{"formula": "SrTiO3", "sg": "Imma", "xc": "vdW-DF2", "mean atomic volume [Å³/atom]": 12.7, "measured": "SrTiO3 (Pm-3m): volume = 11.91 Å³/atom (diffraction)"}